Computed values

- cubic potassium tantalate: LDA lowest zone-centre optic mode frequency (negative when imaginary) 119.3 cm⁻¹, mean electronic dielectric constant ε∞ 5.449, static refractive index n(0) averaged over directions 2.334, linear birefringence (e-ray index minus o-ray index) 0.000 [experiment: electronic permittivity = 4.3 (single crystal, infrared reflectivity), refractive index = 2.24 (cubic perovskite, at 633 nm, 298 K)]
- In2GaPSb2 (Imm2): PBE+D3 (remark: doubtful: it includes the strain energy of another functional's geometry) E_f -0.13 eV/atom
- HfTi3Se6S2, freestanding sheet: PBE (remark: doubtful) E_vac − EF 5.30 eV
- Mg2HgZn2Te5 (R3m), R3m order with 12% unlike pairs: SevenNet-l3i5 (machine-learned potential) total energy minus that of the R3m configuration in which 0% of pairs are unlike 0.094 meV/atom
- lithium arsenate (No. 139): PBEsol volumetric mass density 3.981 g cm⁻³, mean distance to the closest neighbouring atom 1.906 angstrom, lattice constant a 3.975 angstrom, lattice constant c 8.433 angstrom, average nearest-neighbor distance at the 6-coordinate As site 1.908 angstrom [experiment: Li3AsO4 (orthorhombic, Pnma): density = 3.07 g/cm³]
- HZO (No. 115): PBE bulk modulus 174 GPa
- α-titanium (No. 194), -2.4% biaxial strain in the (0001) plane, other dimensions held: EAM (force field) E_strain 16.28 meV/atom, mean in-plane stress (negative in compression) -6.593 GPa
- CaNi2P2 (No. 139), on the lattice of LaNi2P2: PET-MAD-S 1.6 (machine-learned potential) (remark: doubtful: it relaxed to a cell whose proportions differ from the given one's by over 8%; without LO-TO splitting) highest Γ-point phonon frequency 304 cm⁻¹